Calculated properties

[PBE] monoclinic NiFe intermetallic (space group No. 12), +1.6% strain along [001], no Poisson relaxation: mean distance to the nearest neighbour = 2.469 Å, shortest distance from Ni to its first shell of neighbours = 2.469 Å, longest distance from Ni to its first shell of neighbours = 2.602 Å
[PBEsol] Hf2ZrSnO8 (space group Pmm2): mean electron mass = 0.44 electron masses
[PBE] tetragonal Ba2InNbO6 (barium indium niobium oxide) (space group No. 123), -0.5% (001) biaxial strain: volume = 15 Å³ per atom
[PBEsol] SnHgS2 (space group P-4m2) (remark: without LO-TO splitting): top optical phonon = 244 cm⁻¹
[SevenNet-0 (machine-learned potential)] tetragonal BiInO2S (space group No. 107) (remark: without LO-TO splitting): top optical phonon = 517 cm⁻¹
[PBE] MnP-type PdSi (space group Pnma), +0.75% biaxial strain in the (001) plane: lattice constant a = 5.658 Å, lattice constant b = 3.499 Å, lattice constant c = 6.128 Å, density = 7.364 g/cm³, mean distance to the nearest neighbour = 2.460 Å, shortest distance from Pd to its first shell of neighbours = 2.460 Å [expt.: PdSi (Pnma): a = 5.599, b = 3.381, c = 6.133 Å (diffraction, on the paper's own axes); unstrained PdSi (MnP type, Pnma): density 7.693 g/cm³ (X-ray density)]
[r²SCAN] Al2PAs (space group F-43m) (remark: doubtful: it includes the strain energy of another functional's geometry): energy of formation = -0.7 eV per atom
[r2SCAN+D3(BJ)] zinc blende CdS (space group No. 216): volume = 25 Å³ per atom [expt.: volume 24.81 Å³/atom (diffraction)]
[MACE-MPA-0 (machine-learned potential)] LaPbAlNbO6 (space group P42/mmc): energy of formation = -2.7 eV per atom
[PBE] tetragonal InSe (indium selenide) (space group No. 140): lowest optical phonon at the zone centre (negative if imaginary) = -35.62 cm⁻¹
[PET-OMAD-S (machine-learned potential)] monoclinic ZrO2: bulk modulus = 158 GPa [expt.: bulk modulus 159 GPa (powder, 298 K, synchrotron X-ray diffraction under hydrostatic pressure)]
[PBE] GaAlSb2 (space group P-4m2), -3% biaxial strain in the (001) plane, other dimensions held: mean distance to the nearest neighbour = 2.640 Å, shortest distance from Al to its first shell of neighbours = 2.644 Å, longest distance from Al to its first shell of neighbours = 2.644 Å
[PBEsol] cubic MoRuSi (molybdenum ruthenium silicide) (space group No. 216): density = 7.854 g/cm³, mean distance to the nearest neighbour = 2.491 Å, lattice constant a = 5.753 Å, mean distance from the Mo site to its 4 nearest neighbours = 2.491 Å
[MACE-MPA-0 (machine-learned potential)] CaSi (space group Fm-3m): volume = 28 Å³ per atom [expt.: CaSi (Cmcm): volume 24.22 Å³/atom (diffraction)]
[PBE] rhombohedral LaFeO3 (space group No. 167) (remark: doubtful): spin polarisation near the Fermi level = -58.68 %
[PBEsol+D3(BJ)] triclinic GeSiN2O (space group No. 1), P1 ordered phase, 71% dissimilar pairs (remark: doubtful: it includes the strain energy of another functional's geometry): energy relative to the Cm order = 0.405 meV/atom